Computed values

Ba4 Hf1 O12 Ti3 in I4mm by r²SCAN with independent particles and HSE06's gap, where absorption reaches 1 per μm (remark: by direct transitions alone, 0.34 eV above the indirect gap) => absorption onset (α = 1 μm⁻¹) 3.98 eV
As2 Be1 Si3 in I-4m2, (116)-oriented surface by DFT-r2SCAN => specific surface energy 1.2 J/m2
Hf3 N4 in Cmcm, (130)-oriented surface by DFT-r2SCAN => specific surface energy 1.8 J/m2
Cu2 Hg1 O2 in C2/m, (20-1)-oriented surface by r²SCAN+U => specific surface energy 0.2 J/m2
Al9 Ga6 Li4 Zr1 in R-3m by DFT-r2SCAN => bulk modulus B_0 74 GPa
As1 Mg1 P1 Sn1 in I2_12_12_1 by Boltzmann equation in r²SCAN+rVV10 => r2SCAN BTE coherent share of κ_lat at 300 K 0.64 %, r2SCAN Boltzmann-transport lattice thermal conductivity anisotropy (highest/lowest direction) at 300 K 1.07, lattice thermal conductivity along the least conductive direction at 300 K (BTE, r2SCAN) 12.28 W m-1 K-1, average relative linewidth ⟨Γ/ω⟩ at 300 K from the r2SCAN phonon Boltzmann equation 0.84 %, mean phonon thermal conductivity κ_ph at 300 K calculated using r2SCAN with van der Waals corrections 12.7 W m-1 K-1
C2 Re1 Ta3 in P4mm by DFT-r2SCAN => spin polarization P of the electric current (P < 0 for minority spin) 0.00 %, minimum directional plasma frequency 5.29 eV, maximum plasma frequency over all directions 5.33 eV, product of bulk resistivity and electron mean free path 9.9 10⁻¹⁶ Ω m², resistivity × electron MFP, best axis 9.6 10⁻¹⁶ Ω m², resistivity–mean free path product along the least favorable axis 10.0 10⁻¹⁶ Ω m²
Nb3 S8 Ti1 in P2/m by vdW-DF-cx => magnetic moment 0.0 μ_B/atom
Rh2O3(II) by DFT-r2SCAN => ΔE_f -0.9 eV/atom; vs experimental value: Rh2O3 (phase not stated): formation enthalpy -91.5 kcal/mol, or -0.794 eV/atom (298 K)
F42 Si13 in Pm by r²SCAN with independent particles and HSE06's gap, where absorption reaches 1 per μm => absorption onset (α = 1 μm⁻¹) 3.14 eV
BaRu2H6 in P41212 by DFT-r2SCAN => D_calc 6.69 g/cc, energy relative to the most stable decomposition products 29 meV atom⁻¹, cohesive energy (E_coh) 3.50 eV/atom
BaPt2B2 in I4/mmm by DFT (LDA) => calculated bandgap 0.0 eV
corundum-type Ti2O3 in R-3c by DFT-PBEsol => calculated bandgap 0.0 eV; vs experimental value: band gap 0.1 eV (corundum, approximate, low-temperature insulating phase)
Au3 Sb4 Y3 in I-43d, temperature: 300, bands: hse06, carriers: electrons, doping: 19 by r²SCAN's bands fitted to HSE06's (with spin-orbit coupling) => E_CBM − E_VBM of the bands used (HSE06+SOC) 0.86 eV
As4 Cd1 Ga2 Sn1 in I-4 by r²SCAN+rVV10 => modulus of rigidity (G) 35 GPa, elastic modulus 89 GPa
In3 Ni1 Rh1 Ru1 Zr3 in P-6 by DFT-r2SCAN => modulus of rigidity (G) 41.5 GPa, elastic modulus 113 GPa
Cl1 In1 S4 Sb2 in C2/m by r²SCAN, of the electrons alone, at long wavelengths => birefringence 0.750, RI 2.924
Mg1 O3 Zn2 in P3m1 by DFT-r2SCAN => bulk modulus B_0 141 GPa
B4 Cr1 in Immm by DFT-r2SCAN => calculated bandgap 0.0 eV
neodymium gallium garnet (Nd3Ga5O12) by DFT-r2SCAN (remark: 4f moments left out) => magnetic moment 0.0 μ_B/atom
BaMg2Bi2 in P-3m1 by DFT-r2SCAN => volume 34 A^3/atom; vs experimental value: volume 33.63 Å³/atom (diffraction)
Pt1 Te1 in R-3m by DFT-PBEsol => ρ(300 K) 12 micro-ohm cm
Co2 P1 in Pnma by r²SCAN, harmonic => lowest Γ-point optical phonon frequency (r2SCAN, negative if imaginary) 113 cm⁻¹, r2SCAN maximum zone-center phonon frequency without the nonanalytic correction 475 cm⁻¹, lowest cell-doubling phonon frequency (r2SCAN, negative if imaginary) 73 cm⁻¹, r2SCAN most negative phonon frequency (0 if no imaginary modes) 0 cm⁻¹, maximum phonon frequency (r2SCAN) 489 cm⁻¹, phonon DOS centroid (r2SCAN) 263 cm⁻¹
Ca1 O6 Pd3 in Cmmm by DFT-r2SCAN => modulus of rigidity (G) 69 GPa, elastic modulus 184 GPa
Cd4 Hg1 Te5 in R3m by r²SCAN+rVV10 => bulk modulus B_0 43 GPa
Hf1 O12 S4 Zr7 in P2_1 by Boltzmann equation in r²SCAN => r2SCAN BTE coherent share of κ_lat at 300 K 13.33 %, r2SCAN Boltzmann-transport lattice thermal conductivity anisotropy (highest/lowest direction) at 300 K 2.27, lattice thermal conductivity along the least conductive direction at 300 K (BTE, r2SCAN) 3.50 W m-1 K-1, mean phonon Γ/ω (r2SCAN, 300 K) 1.6 %, r2SCAN direction-averaged lattice thermal conductivity κ_L at 300 K 6.05 W m-1 K-1
B1 F7 S1 in I222, (411)-oriented surface by r²SCAN+rVV10 => specific surface energy 0.1 J/m2
Ba2 Cl6 Fe4 O10 Pb1 Sr4 in P4/mmm by r²SCAN+U => magnetic moment 0.0 μ_B/atom
B4 Ca1 Mn1 in Pbam by DFT-r2SCAN => bulk modulus B_0 166 GPa
Cr1 O4 Rh1 Sr1 in Pnma by DFT-HSE06 => calculated bandgap 3.2 eV
Al1 O3 Rh1 in R-3 by DD-RSH-CAM with spin-orbit coupling => calculated DD-RSH-CAM direct–fundamental gap difference E_g,dir − E_g 0.02 eV
As1 In1 Si1 in Imm2 by r²SCAN+rVV10 => largest eigenvalue of κ_lat (r2SCAN, phonon BTE, T = 300 K) 22.25 W m-1 K-1